compound  symmetry  case  functional  remark  result  measured
strontium orthostannate  No. 138  under uniaxial strain of -0.5% in the [001] direction  hybrid DFT (HSE06)  -  lattice parameter a 5.794 Å; unit cell dimension c 12.41 Å; ρ 5.709 g/cm^3; mean nearest-neighbor separation 2.153 Å; minimum first-shell distance around Sn 2.045 Å; distance from Sn to its farthest first-shell neighbor 2.076 Å  -
CrV<sub>2</sub>CN<sub>2</sub>  No. 69  under biaxial strain of +0.5% in the (001) plane  DFT (r2SCAN)  doubtful  volume 9 Å3/atom  -
TiSnSe<sub>4</sub>  No. 44  -  r²SCAN+rVV10  -  ΔH<sub>f</sub> -0.7 eV atom⁻¹  -
RaCaScPO<sub>6</sub>  No. 216  lattice fixed to that of RaCaScSbO<sub>6</sub>  hybrid DFT (HSE06)  -  mean nearest-neighbor separation 2.069 Å; P-site bond length averaged over the 6 nearest neighbours 1.805 Å  -
Ba<sub>3</sub>GeO<sub>4</sub>  No. 123  -  DFT (r2SCAN)  -  calculated energy gap 1.1 eV  -
TiPd<sub>2</sub>O<sub>6</sub>  No. 162  lattice fixed to that of ZrPd<sub>2</sub>O<sub>6</sub>  DFT (r2SCAN)  -  elastic tensor component C<sub>33</sub> 195.7 GPa; elastic tensor component C<sub>44</sub> 108.1 GPa; VRH Poisson's ratio 0.244; polycrystalline longitudinal elastic wave velocity v<sub>l</sub> 6.925 km s⁻¹; shear sound speed (polycrystalline) 4.027 km s⁻¹; θ<sub>D</sub>^el 592.3 K  -
LaSiO  No. 166  -  DFT (PBEsol)  -  ΔH<sub>f</sub> -2.2 eV atom⁻¹  -
YTa7O19  P-6c2  +0.5% biaxial strain in the (0001) plane  DFT (r2SCAN)  -  static ε<sub>r</sub> 40  -
chalcopyrite silver indium telluride  -  -  N12-SX  -  calculated smallest valence-to-conduction band gap at the same k-point 0.886 eV  smallest direct gap 1.12 eV (300 K, absorption)
Ba<sub>5</sub>Ga<sub>6</sub>  No. 187  lattice fixed to that of Ba<sub>5</sub>Al<sub>6</sub>  PET-OMat-S (machine-learned potential)  -  VRH shear modulus G 11.50 GPa; E<sub>VRH</sub> 29.01 GPa; elastic tensor component C<sub>11</sub> 36.90 GPa; elastic tensor component C<sub>12</sub> 10.28 GPa; elastic tensor component C<sub>13</sub> 13.07 GPa; elastic tensor component C<sub>33</sub> 35.46 GPa  -
Ta<sub>2</sub>VFe<sub>3</sub>  No. 166  (0001) plane strained biaxially by +4.5%, remaining dimensions unchanged  DFT (r2SCAN)  doubtful  total magnetic moment per atom 1.0 μB per atom  -
PbLa<sub>2</sub>Nb<sub>2</sub>O<sub>9</sub>  No. 139  -  MACE-MPA-0 (machine-learned potential)  -  elastic tensor component C<sub>11</sub> 284.1 GPa; elastic tensor component C<sub>12</sub> 63.59 GPa; elastic tensor component C<sub>13</sub> 74.02 GPa; elastic tensor component C<sub>33</sub> 125.3 GPa; elastic tensor component C<sub>44</sub> -157.3 GPa  -
B1 magnesium telluride  -  -  HSE06+D3  -  calculated energy gap 1.1 eV  MgTe (F-43m): band gap 3.67 eV (2 K)
Ba<sub>2</sub>SbTaO<sub>6</sub>  No. 148  external pressure of 6 GPa  DFT (r2SCAN)  -  calculated smallest valence-to-conduction band gap at the same k-point 1.762 eV  -
Cd5 S1 Se1 Te3  R3m  ordered, space group R3m, 7% unlike pairs  vdW-DF  -  calculated energy gap 0.2 eV  -
La5Pb4  C2/m  -  DFT (r2SCAN)  -  ΔH<sub>f</sub> -0.8 eV atom⁻¹  La5Pb4 (Pnma): formation enthalpy -0.7156 eV/atom (direct isoperibol calorimetry)